First-principles data

compound, symmetry, case, method, result, measured
As1 Ga1 In1 P1, Pmm2, -, WC, calculated band gap 0.2 eV, -
Ca1 Mg1 S2, P4/mmm, -, GGA-PBEsol, hole mass (harmonic mean over directions) 0.441 m_e; shear modulus (Hill average) 45.72 GPa; Young's modulus (Hill average) 112.0 GPa; energy relative to the R-3m structure 45.05 meV/atom; Poisson's ratio (Hill average) 0.225, -
Sc2SnSe, R-3m, -, GGA-PBEsol, lowest optical phonon at the zone centre (negative if imaginary) 106.3 cm⁻¹, -
As2 B4 P1 Sb1, Pmm2, -, r2SCAN meta-GGA, electron effective mass 0.29 electron masses, -
YVO4, I41/amd, +3% shear strain between [001] and [100], HSE06 hybrid DFT, calculated smallest direct gap 4.581 eV; energy relative to the unstrained cell 1.866 meV/atom; shear stress 1.504 GPa, "YVO4 (I41/amd): optical gap = 3.78 eV (at an unstated temperature, by optical absorption, on a single crystal)"
Cs4 Ge1 S6 Si1, Cm, pressure: 2 GPa, MVS, calculated band gap 3.4 eV, -
As5 B2 Ga4 Sb1, P3m1, -, r2SCAN meta-GGA, formation energy -0.1 eV per atom, -
C1 Ca1 F1 O3 Rb1, P-6m2, -, SevenNet-0+D3(BJ) (machine-learned potential), shear modulus (Hill average) 23.95 GPa; Young's modulus (Hill average) 62.36 GPa; elastic constant C11 88.24 GPa; elastic constant C12 33.54 GPa; elastic constant C13 32.64 GPa; elastic constant C33 99.19 GPa, -
B2 Ti2 V1, P4/mbm, -, r2SCAN+SOC, formation energy -0.7 eV per atom, -
Ag1 Cu1 Pt1 Sb1, F-43m, -, HISS+SOC, calculated band gap 0.0 eV, -
Cu4SnGeS6, Cm, -, PET-OMat-S (machine-learned potential), lowest optical phonon at the zone centre (negative if imaginary) 53.73 cm⁻¹, -
F5 K2 P1, I4mm, -, GGA-PBEsol, electron effective mass 1.10 electron masses, -